DFT results

fcc elemental silver was studied in r²SCAN, where its avg. Fermi velocity v<sub>F</sub> equals 14.68 10⁵ m/s, its Voigt–Reuss–Hill shear modulus equals 29.77 GPa, its Hill-averaged Young's modulus equals 81.58 GPa, its elastic stiffness c11 equals 125.6 GPa, its elastic stiffness c12 equals 94.06 GPa and its elastic stiffness c44 equals 45.53 GPa. As measured, it has a shear modulus of 30.3 GPa (fcc), a Young's modulus of 82.7 GPa (293 K, isotropic aggregate), a C11 of 124 GPa (A1, single crystal, 298 K, adiabatic), a C12 of 93.4 GPa (A1, single crystal, 298 K, adiabatic) and a C44 of 46.1 GPa.
Within PBEsol, O3-lithium nickelate (biaxially strained by +1.5% in the (0001) plane, cell otherwise fixed) is found to have an avg. Fermi velocity v<sub>F</sub> of 1.555 10⁵ m/s, a spin polarization near E<sub>F</sub> of 99.87 % and a maximum spin magnetic moment on a single atom of 0.747 Bohr magnetons.
Cu<sub>3</sub>In (P-3m1, #164) (lattice fixed to that of Ag<sub>3</sub>In) was studied in PBEsol (remark: doubtful), where its avg. Fermi velocity v<sub>F</sub> equals 8.575 10⁵ m/s.
Within PBE+SOC, ZrVN<sub>2</sub> (P-6m2, #187) (remark: doubtful) is found to have an avg. Fermi velocity v<sub>F</sub> of 3.052 10⁵ m/s.
FeCoPtNi (Pmmm, #47) (uniaxial [010] strain of +2%, laterally clamped) was studied in PBE (remark: doubtful), where its avg. Fermi velocity v<sub>F</sub> equals 3.510 10⁵ m/s.
Cu<sub>3</sub>Ni (I4/mmm, #139) ([100] axis strained uniaxially by +1%) was studied in WC, where its avg. Fermi velocity v<sub>F</sub> equals 5.510 10⁵ m/s.
ZrN (P63/mmc) (on the lattice of NbN) was studied in LAK (remark: doubtful), where its avg. Fermi velocity v<sub>F</sub> equals 5.042 10⁵ m/s.
TiMoN<sub>2</sub> (P-3m1, #164) was studied in PBEsol, where its avg. Fermi velocity v<sub>F</sub> equals 3.509 10⁵ m/s.